First-principles data

Crystal; Symmetry; Method; Calculated band gap [eV]; measured
MgZnO2; P3m1; HSE06@PBE; 3.46; MgZnO2 (alloy, P63mc): band gap 4.5 eV (film)